{"compound": "zirconium ruthenium silicide ZrRuSi", "space_group": "P-62m", "expt.": "band gap 0 eV (Fe2P type, a metal, no gap)", "method": "TPSS", "calculated VBM–CBM gap [eV]": 0.00}
{"compound": "diamond-cubic Ge", "space_group": "Fd-3m", "method": "DFT (LDA)", "density of states N(E) averaged over approximately E_F ± 0.2 eV [states/eV per atom]": 0.016}
{"compound": "intermetallic Rb4Au7Sn2", "space_group": "R-3m", "system": "biaxially strained by +0.75% in the (11-20) plane", "expt.": "unstrained Rb4Au7Sn2 (R-3m): volume 29.88 Å³/atom (diffraction)", "method": "PET-OMAD-S (machine-learned potential)", "cell volume per atom [Å^3/atom]": 29.8}
{"compound": "rhenium boride Re3B", "space_group": "Cmcm", "system": "biaxially strained by -2.25% in the (001) plane", "expt.": "unstrained Re3B (Cmcm): band gap 0 eV (a metal, no gap)", "method": "DFT (LDA)", "calculated VBM–CBM gap [eV]": 0.00}
{"compound": "intermetallic Ag2CoAl", "space_group": "P4/mmm", "method": "DFT (r2SCAN)", "mean Fermi velocity ⟨v_F⟩ [10⁵ m/s]": 3.331}
{"compound": "tungsten molybdenum nitride WMoN", "space_group": "R3m", "system": "external pressure of 4.5 GPa", "method": "AM05", "cell volume per atom [Å^3/atom]": 11.7}
{"compound": "CuPt-ordered Ga0.5Al0.5As", "system": "biaxially strained by +1.2% in the (0001) plane", "method": "SCAN", "calculated VBM–CBM gap [eV]": 0.95}
{"compound": "Al6Se5S", "space_group": "Cm", "method": "MACE-MPA-0+D3(BJ) (machine-learned potential)", "formation energy per atom [eV atom⁻¹]": -0.70}
{"compound": "ordered NiGe0.125Si0.875", "space_group": "Cm", "system": "biaxially strained by +1.6% in the (001) plane", "method": "GFN1-xTB (tight binding)", "remark": "doubtful: it relaxed to a cell whose proportions differ from the given one's by over 8%", "cell volume per atom [Å^3/atom]": 14.1}
{"compound": "Cd4HgSe5", "space_group": "I-4m2", "method": "Stillinger-Weber (force field)", "remark": "without LO-TO splitting", "highest phonon wavenumber at q = 0 (without LO–TO splitting) [cm⁻¹]": 257}
{"compound": "BaBrI", "space_group": "F-43m", "system": "external pressure of 4 GPa", "method": "DFT (r2SCAN)", "remark": "without LO-TO splitting", "highest phonon wavenumber at q = 0 (without LO–TO splitting) [cm⁻¹]": 118}
{"compound": "L12 InAg3", "expt.": "a = 4.144 Å (diffraction)", "method": "DFT (PBEsol)", "a [Å]": 4.140, "ρ_calc [g/cm^3]": 10.26, "mean NN distance [Å]": 2.927, "shortest Ag–X distance (X in the first shell) [Å]": 2.927, "longest Ag–X distance (X = first-shell neighbor) [Å]": 2.927}
{"compound": "Ca2Ti2MnO8", "space_group": "C2/m", "system": "+1% biaxial strain in the (001) plane", "method": "DFT (PBEsol)", "remark": "without LO-TO splitting", "highest phonon wavenumber at q = 0 (without LO–TO splitting) [cm⁻¹]": 666}
{"compound": "hafnium titanium tantalum oxide HfTi2TaO8", "space_group": "Imm2", "method": "DFT (PBEsol)", "density of states N(E) averaged over approximately E_F ± 0.4 eV [states/eV per atom]": 0.426, "spin polarisation near the Fermi level [%]": 45.82, "highest spin moment of any atom [μ_B]": 0.418}
{"compound": "magnesium titanium oxide MgTi2O4", "space_group": "Fd-3m", "method": "GFN1-xTB (tight binding)", "density of states N(E) averaged over approximately E_F ± 0.4 eV [states/eV per atom]": 0.941}
{"compound": "NiPtGeSi", "space_group": "Pmn21", "system": "biaxially strained by +2.4% in the (100) plane", "method": "DFT (LDA)", "cell volume per atom [Å^3/atom]": 14.1}
{"compound": "rubidium niobium sulfide RbNbS3", "space_group": "Amm2", "method": "HSEsol", "remark": "doubtful: the step to a band edge, which was taken from another method's bands, may not hold here", "calculated VBM–CBM gap [eV]": 0.59}
{"compound": "γ-SnF2", "space_group": "P41212", "method": "DFT (PBEsol)", "remark": "doubtful", "a [Å]": 5.049}
{"compound": "strontium magnesium chloride SrMgCl4", "space_group": "P4/mmm", "method": "DFT (PBEsol)", "cell volume per atom [Å^3/atom]": 24.4}
{"compound": "intermetallic AgAl4", "space_group": "P-6m2", "method": "DFT (LDA)", "cell volume per atom [Å^3/atom]": 15.9}
{"compound": "magnesium chloride MgCl2", "system": "2D form", "method": "AM05", "electron affinity χ [eV]": 1.92}
{"compound": "Si2N2O", "space_group": "Cmc21", "system": "-0.8% biaxial strain in the (001) plane", "method": "PET-MAD-S 1.6 (machine-learned potential)", "strain energy E_s [meV/atom]": 1.567, "avg. in-plane stress (+ = tension) [GPa]": -2.580}
{"compound": "NbTaS2Se2", "system": "2D form", "method": "WC", "remark": "doubtful", "density of states N(E) averaged over approximately E_F ± 0.2 eV [states/eV per atom]": 0.514}
{"compound": "ordered VSe0.5S0.5", "space_group": "C2/m", "system": "-1.5% [010] uniaxial strain", "method": "DFT (PBEsol)", "density of states N(E) averaged over approximately E_F ± 0.2 eV [states/eV per atom]": 0.992, "strain energy E_s [meV/atom]": 1.808, "uniaxial stress (tension positive) [GPa]": -2.587}
{"compound": "intermetallic IrRhCu6", "space_group": "P-6m2", "system": "biaxially strained by +1.6% in the (0001) plane", "method": "PET-OMat-S (machine-learned potential)", "cell volume per atom [Å^3/atom]": 12.8}
{"compound": "lithium tantalum niobium oxide Li2TaNbO6", "space_group": "P4/m", "system": "external pressure of 8 GPa", "method": "DFT (PBEsol)", "a [Å]": 5.269, "lattice parameter c [Å]": 3.873, "ρ_calc [g/cm^3]": 5.926, "mean NN distance [Å]": 2.019, "shortest Nb–X distance (X in the first shell) [Å]": 1.937, "longest Nb–X distance (X = first-shell neighbor) [Å]": 1.955}
{"compound": "AlGa3P2Sb2", "space_group": "Pmm2", "method": "SevenNet-0 (machine-learned potential)", "formation energy per atom [eV atom⁻¹]": -0.26}
{"compound": "NaPO3", "space_group": "R3m", "expt.": "NaPO3 (P21/c): volume 13.12 Å³/atom (diffraction)", "method": "rev-vdW-DF2", "cell volume per atom [Å^3/atom]": 14.5}
{"compound": "CdCs2Te2O6", "space_group": "R-3m", "method": "PBE+D3(BJ)", "remark": "doubtful", "hole eff. mass (directional harmonic avg.) [m0]": 2.668}
{"compound": "Zn6S5Te", "space_group": "P3m1", "method": "Stillinger-Weber (force field)", "C44 [GPa]": 24.24}
{"compound": "Ir2Ni2GeSi3", "space_group": "Pm", "method": "PET-OMat-S (machine-learned potential)", "remark": "without LO-TO splitting", "highest phonon wavenumber at q = 0 (without LO–TO splitting) [cm⁻¹]": 407}
{"compound": "lanthanum zirconium silicide LaZr3Si4", "space_group": "Pm", "system": "-2.25% (001) biaxial strain, out-of-plane dimension fixed", "method": "DFT (r2SCAN)", "density of states N(E) averaged over approximately E_F ± 0.2 eV [states/eV per atom]": 0.404, "strain energy E_s [meV/atom]": 18.16, "avg. in-plane stress (+ = tension) [GPa]": -6.906}